Simulation summary

Ga2S3 in Imm2
functional: DFT-LDA
remark: without LO-TO splitting
highest zone-center phonon: 398 cm-1
experiment: Ga2S3 (Cc): highest zone-centre phonon 407 cm⁻¹ (powder, Raman scattering)

Ca6AuIn in C2/m
functional: PET-OMAD-S (machine-learned potential)
remark: without LO-TO splitting
highest zone-center phonon: 191 cm-1